DFT results

compound	space group	system	functional	remark	result	lab value
monoclinic calcium metavanadate	C2/m, no. 12	pressure: 6 GPa	DFT (PBE)	without LO-TO splitting	ω_max(Γ) 908 cm⁻¹	CaV2O6 (C2/m) at ambient pressure: highest zone-centre phonon = 958 cm⁻¹ (powder, Raman spectroscopy)
V3Ti2Ge3	P63/mcm	-	PET-OMat-S (machine-learned potential)	-	volume per atom 15.0 Å³ per atom	-
iron diiodide	-	atomically thin sheet, isotropic in-plane strain of +2%	DFT (PBE)	not the ground state	calculated E_gap 0.00 eV	-
hexagonal tantalum(IV) carbide	P6_3/mmc, no. 194	-	PET-OMat-S (machine-learned potential)	-	formation enthalpy -0.46 eV atom⁻¹	TaC (Fm-3m): formation enthalpy = -35 kcal/mol (298 K)
monoclinic ZrTiSi2	P2_1/m, no. 11	biaxially strained by +0.5% in the (100) plane	DFT (PBE)	-	volume per atom 16.5 Å³ per atom	-
SiGe5N8	Pm	+1.5% biaxial strain in the (010) plane	DFT (PBEsol)	-	strain energy 6.632 meV per atom; direction-averaged in-plane stress σ_ip (positive for tension) 6.239 GPa	-
monoclinic Sn6C5Ge	Cm, no. 8	-	DFT (PBE)	-	D_calc 6.412 g/cm3; avg. NN distance r_NN 2.243 Å; unit-cell parameter a 16.29 Å; b-axis lattice constant 3.682 Å; c 7.494 Å; ∠(a, c) of the conventional cell 103.3 degrees	-
Li4Cd2CS2	P4/mmm	at 1.5 GPa	DFT (PBEsol)	-	volume per atom 14.8 Å³ per atom	-
rhombohedral ScGa3O6	R3, no. 146	-	DFT (PBE)	-	lowest optical phonon frequency at Γ (imaginary shown as negative) 148.8 cm⁻¹	-
diindium trisulfide	-	atomically thin sheet	TPSS	-	ionisation energy 5.93 eV	-
h-boron nitride	P6_3/mmc, no. 194	[11-20] axis strained uniaxially by -0.8%	GW (G0W0 from PBE)	-	calculated lowest direct bandgap 5.138 eV	BN (hexagonal layered, P63/mmc): smallest direct gap = 6.36 eV (film, 300 K, photocurrent excitation spectroscopy)
monoclinic AlBP2	C2/m, no. 12	-	rVV10	-	volume per atom 16.1 Å³ per atom	-